DFT results

MACE-MPA-0 (machine-learned potential) gives ordered GeS0.5Se0.5Te in Imm2 (remark: doubtful: it relaxed to a cell whose proportions differ from the given one's by over 8%; without LO-TO splitting) a top zone-centre optical mode of 224 cm⁻¹. PBEsol gives PtGe4S2Se3 in R3m an average volume per atom of 19.3 Å^3/atom. r2SCAN gives AgCs2GaF6 in P-3m1 a crystal density of 4.538 g/cm^3, an average nearest-neighbor distance of 2.202 Å, a lattice constant a of 6.256 Å, a lattice parameter c of 6.017 Å and a mean distance between the cesium site and the 9 closest atoms of 3.137 Å. evGW@r2SCAN gives Sc2InN3 in P-3m1 a calculated band gap of 2.47 eV. HSE06+D3 predicts that SO2 in Aea2 has a lattice constant a of 6.099 Å, a crystal density of 1.867 g/cm^3, an average nearest-neighbor distance of 1.423 Å, a shortest center-to-vertex distance in the S coordination polyhedron of 1.423 Å and a distance from sulfur to the furthest atom in its first coordination sphere of 1.423 Å. When it is measured, a = 6.07, b = 5.94, c = 6.14 Å (143 K, diffraction, on the paper's own axes). When SO2 (phase not stated) is measured, the density is 1.928 g/cm³ (82 K). r2SCAN predicts that CoCuTi2 in Imm2 has a compression modulus of 156 GPa. r2SCAN+D3(BJ) predicts that ZrS2 in R-3m has an average volume per atom of 23.0 Å^3/atom. rVV10 predicts that TeAsBr in P3m1 has an average volume per atom of 29.8 Å^3/atom. HSE06 gives TaMoSi2As2 in P4mm a calculated band gap of 0.00 eV. MS-PBEl predicts that LaAuGa2 in R-3m (ε_biax = +3% in the (0001) plane) has a N(E) within ~0.2 eV of EF of 0.427 states/eV per atom, an average vF of 5.787 10⁵ m/s, an energy difference ΔE with respect to the unstrained lattice of 18.39 meV per atom and a mean biaxial stress (tension positive) of 4.664 GPa. HSE06 gives Na2AgAsO4 in I-4 an electron band mass of 0.41 m0. r2SCAN gives Rb2H2S in C2/c a crystal density of 2.891 g/cm^3, an average nearest-neighbor distance of 2.231 Å, a lattice constant a of 9.667 Å, a lattice constant b of 5.482 Å, a lattice parameter c of 9.526 Å and a cell angle beta (conventional cell) of 111.1 °.